We ran r2SCAN+rVV10 on LiNiSn2 (space group Fm-3m) and found that its calculated Eg is 0.00 eV.
When Ba3O(CO4) (space group Pnma) is calculated with DD-r2SCANH with spin-orbit coupling, the calculated Eg is 6.39 eV.
When NaLuS2 (space group R-3m) is calculated with HSE, the calculated Eg is 3.28 eV.
We ran HSE on Cs2Sn2O3 (space group I213) and found that its calculated Eg is 2.20 eV.
When Ca2ZrS4 (space group Cmmm) is calculated with r²SCAN, the calculated Eg is 1.91 eV.
We ran HSE on NaSrAlTeO6 (space group F-43m) and found that its calculated Eg is 3.20 eV.
When LiPaO3 (space group Immm) is calculated with r2SCAN+rVV10, the calculated Eg is 3.10 eV.
When BiPO4 (space group I41/a) is calculated with an optimally tuned hybrid with spin-orbit coupling, the calculated Eg is 4.82 eV. As measured, BiPO4 (P21/c) has a band gap of 4.49 eV (powder, diffuse reflectance).
We ran HSE on Tl2AgTaTe4 (space group I-42m) and found that its calculated Eg is 1.08 eV.
We ran r²SCAN on LiAlO2 (space group R-3m) and found that its calculated Eg is 7.15 eV.
When Lu2AsI2 (space group R-3m) is calculated with optB86b-vdW, the calculated Eg is 0.00 eV.
When CeNH (space group R-3m) is calculated with r2SCAN+rVV10, the calculated Eg is 1.29 eV.
When LaHSe (space group P63/mmc) is calculated with r2SCAN+rVV10, the calculated Eg is 2.49 eV.
When Ca2PbF8 (space group C2/m) is calculated with HSE, the calculated Eg is 4.78 eV.
We ran HSE on Sr2SF2 (space group P-3m1) and found that its calculated Eg is 4.62 eV.
When monoclinic KClO3 is calculated with r2SCAN+rVV10, the calculated Eg is 5.87 eV. As measured, KClO3 (P21/m) has a band gap of 8.0 eV (reflection and photoemission yield spectra).
When CoGe (space group Pnma) is calculated with r²SCAN, the calculated Eg is 0.17 eV. When CoGe (P213) is measured, the band gap is 0 eV (metallic, no gap).
We ran HSE on In2ZrBr6 (space group P4/mnc) and found that its calculated Eg is 2.91 eV.
We ran r²SCAN on Na3PtAu11Pb3 (space group P3m1) and found that its calculated Eg is 0.00 eV.
We ran r2SCAN+rVV10 on TlCuHfSe3 (space group Cmcm) and found that its calculated Eg is 0.70 eV.
We ran r2SCAN+rVV10 on Rb2RaH4 (space group I-42d) and found that its calculated Eg is 3.26 eV.
We ran r²SCAN on Mg4PdPt4 (space group I4/mmm) and found that its calculated Eg is 0.00 eV.
When InAlS3 (space group Cc) is calculated with HSE, the calculated Eg is 3.37 eV.
When BaLa4Cu5O13 (space group P4/m) is calculated with r²SCAN, the calculated Eg is 0.00 eV.
We ran DD-r2SCANH on Pr4O4Se3 (space group Amm2) (remark: 4f levels left out) and found that its calculated Eg is 2.62 eV. Measurements on Pr4O4Se3 (Amm2) find an optical gap of 1.9 eV (roughly, at an unstated temperature, by diffuse reflectance).
We ran HSE on HgIn2Se4 (space group I-42m) and found that its calculated Eg is 1.37 eV. Measurements on HgIn2Se4 (I-4) find a band gap of 1.58 eV (experimental column of Table 2).
We ran r2SCAN+rVV10 on BaPd2 (space group P6/mmm) (no spin) and found that its calculated Eg is 0.00 eV.
We ran HSE on PrAlO3 (space group R-3c) (remark: 4f levels left out) and found that its calculated Eg is 5.59 eV.
When TlPb2Cl7 (space group C2/m) is calculated with r2SCAN+rVV10, the calculated Eg is 2.16 eV.
We ran HSE on ZnBeSe2 (space group I-42d) and found that its calculated Eg is 3.58 eV.
When Ni6BC (space group Pmn21) is calculated with r²SCAN, the calculated Eg is 0.00 eV.
We ran GGA-PBEsol on Ca4P6N12Te (space group I-43m) and found that its calculated Eg is 3.99 eV.